Task: estimate the DFT-r2SCAN result for TiTaIrNi5 [#25] (-1% biaxial strain in the (010) plane).
Answer: atomic volume 12.1 A^3/atom

Q: What does PET-OMat-S (machine-learned potential) give for Ti4AgAl5 [P4/mmm]?
A: The atomic volume is 16.3 A^3/atom.

Q: What does rev-vdW-DF2 give for Cl [#64]?
A: The atomic volume is 25.8 A^3/atom.
Experiment gives Cl (Cmce) a volume of 29.05 Å³/atom (diffraction).

Task: estimate the r2SCAN+D3(BJ) result for CO2 [R-3m] (remark: doubtful: two programs disagree under rVV10).
Answer: atomic volume 13.6 A^3/atom
In experiments on CO2 (Pa-3), the volume is 14.82 Å³/atom (150 K, diffraction).

Task: estimate the PET-MAD-S 1.6 (machine-learned potential) result for C40 CrSi2 [P6222] (+1.5% biaxial strain in the (0001) plane).
Answer: atomic volume 11.9 A^3/atom
Experimentally, unstrained CrSi2 (P6422) has a volume of 12.02 Å³/atom (diffraction).

Q: What does MS1 give for HP3-SiS2?
A: The atomic volume is 23.0 A^3/atom.
When it is measured, the volume is 21.34 Å³/atom (diffraction).

Q: What does DFT-r2SCAN give for Lu2Cr2C3 [#12] (-1.6% biaxial strain in the (100) plane)?
A: The atomic volume is 12.5 A^3/atom.

Q: What does optB88-vdW give for In2GaAl2Sb5 [I-4m2]?
A: The atomic volume is 33.0 A^3/atom.

Q: What does rVV10 give for NbSn4S6Se4 [P3m1]?
A: The atomic volume is 24.2 A^3/atom.

Q: What does DFT-PBEsol give for TbNiBi [F-43m]?
A: The atomic volume is 21.8 A^3/atom.

Task: estimate the r2SCAN+D3(BJ) result for C10H16N2S2 [P-1] (at 1 GPa).
Answer: atomic volume 9.0 A^3/atom

Task: estimate the SevenNet-l3i5 (machine-learned potential) result for MoAu5 [P2/m] (+1.6% biaxial strain in the (001) plane).
Answer: atomic volume 18.0 A^3/atom